DFT results

PBEsol gives a neutral cerium-on-aluminum antisite in MgCu2-type Al2Ce (24-atom simulation cell, Ce-rich chemical potentials) a defect formation energy of 1.1 eV.
PBE gives cobalt replacing nickel in Al3CuNi [P3m1] (sublattice concentration 1/6) a substitution energy of 0.0 eV.
BLYP gives a (010)-oriented M-TaYO4 surface [C2/c] (film 5.5 angstroms in thickness) a calculated smallest direct gap of 4.002 eV. Experimentally, bulk TaYO4 (C2/c) has an optical gap of 5.0 eV (single crystal, absorption edge from Tauc plots of polarized transmittance).
LDA gives a (010)-oriented Ge5Si surface [Imm2] (H-capped slab of thickness 12.1 Å) an electron affinity of 3.6 eV.
PBEsol predicts that ZnMgSr4N4 [Cmmm] (remark: doubtful: it relaxed to a cell whose proportions differ from the given one's by over 8%) has a volume of 19 Å³/atom.
GFN1-xTB (tight binding) predicts that Ga3InAl2As6 [P31m] has a highest zone-centre vibration of the computed cell of 353.0 cm⁻¹.
HSE06@PBE predicts that Nb2LiKO6 [C2] has a calculated widest gap near the Fermi level of 5.626 eV and a calculated gap between filled and empty levels of 5.626 eV.
PBE gives a (001)-oriented monoclinic HfO2 surface (film 10.3 angstroms in thickness) a surface energy of 1.6 J/m2.
PET-OMat-S (machine-learned potential) gives gallium replacing tin in SnGe5 [P3m1] (sublattice concentration 1/4) a substitution energy of -0.2 eV.
HSE06@PBE predicts that Ga2MgO4 [R3m] has a calculated widest gap near the Fermi level of 4.252 eV and a calculated gap between filled and empty levels of 4.252 eV.
LDA gives a neutral vacancy on the arsenic sublattice (6-fold site) in SnK5As3 [P21/c] (periodic cell with 36 atoms) a net spin moment of the cell of 0.994 μB and a largest spin moment on one atom of 0.150 μB.
r²SCAN+D3(BJ) gives neutral hydrogen in an interstitial position in Mo2WNbS8 [Pmm2] (periodic cell with 24 atoms) a largest shift of a host atom of 0.042 Å.
r2SCAN predicts that phosphorus replacing sulfur in a sheet of SnTiSSe3 (sublattice concentration 1/6) has a work function of 6.0 eV.
PET-MAD-S 1.6 (machine-learned potential) predicts that Ti3GeO8 [P3m1] has a volume of 23 Å³/atom.
MS2 predicts that a (110)-oriented α-InCuSe2 surface (film 4.1 angstroms in thickness) has an ionization energy of 5.4 eV. Measurements on InCuSe2 (I-42d) find an ionisation energy of 5.65 eV (single crystal, (011) face, photoelectron spectroscopy).
r2SCAN gives Pt [Fm-3m] (remark: doubtful) a density of states within about 0.4 eV of the Fermi level of 1.463 states/eV per atom.
r2SCAN predicts that a neutral silicon-on-molybdenum antisite in MoSi3C4 [P3m1] (periodic cell with 32 atoms) has a density of states within about 0.4 eV of the Fermi level of 0.211 states/eV per atom.
PBEsol gives a neutral vacancy on the scandium sublattice in rock-salt ScN [Fm-3m] (periodic cell with 32 atoms) a density of states within about 0.4 eV of the Fermi level of 0.259 states/eV per atom.
PBEsol predicts that Cr3MoB4 [Amm2] has an energy of formation of -0.5 eV/atom.
LDA gives a (10-10)-oriented NiAs-type VP surface (film 10.9 angstroms in thickness) a net moment of 0.0 μB/atom.
vdW-DF-C09 predicts that FeLi3F6 [P-31m] has a largest spin moment on one atom of 4.165 μB.
PBEsol predicts that In2S3 [Cm] (remark: doubtful) has a static permittivity of 13. As measured, In2S3 (I41/amd) has a static permittivity of 13.5.
PBEsol gives silicon replacing phosphorus (8-fold site) in Sr3P4 [Cc] (sublattice concentration 1/16) a substitution energy of 1.2 eV.
PET-MAD-S 1.6 (machine-learned potential) gives Si4GeC2Sn [P3m1] an energy of formation of 0.4 eV/atom.
MACE-MPA-0 (machine-learned potential) predicts that Ti substituting for Hf (next to 3 C and 3 N) in Hf2ZrCN2 [P3m1] (1 in 8) has a substitution energy of 0.5 eV.
PBE gives SnGeO4 [P21/c] an energy of formation of -1.5 eV/atom.
PBE+rVV10L gives a (010)-oriented Ni2GeSi surface [P21/m] (film 6.9 angstroms in thickness) (remark: doubtful: it includes the strain energy of another functional's geometry) a surface energy of 1.9 J/m2.
PBE+D3(BJ) gives a 2D sheet of Pt2SSe3 [P2/m] (1-layer-thick film) a mean distance to the nearest neighbour of 2.458 Å, a height between the outermost atoms of 7.575 Å, a lattice constant a of 3.682 Å and a lattice constant b of 6.380 Å.
HSE06@PBE gives the (11-20) surface of InGaN2 [P3m1] (6.6 Å film) an ionization energy of 6.1 eV.
PET-OMat-S (machine-learned potential) predicts that a neutral vacancy on the sodium sublattice in Ti2Na2Sb2O [I4/mmm] (35-atom host supercell, chemical potentials taken from the elemental phases) has a defect formation energy of 0.7 eV.
LDA gives the (11-20) surface of SnGe3 [P3m1] (4.2 Å film, hydrogen-capped) a calculated smallest direct gap of 2.881 eV.
PBE+D3(BJ) predicts that a (100)-oriented AlGaO3 surface [Pmn21] (film 9.2 angstroms in thickness) (remark: doubtful: the cells may differ in a second way, such as a distortion that only some of them made, so their differences needn't come from the stated change) has an electron affinity of 4.3 eV.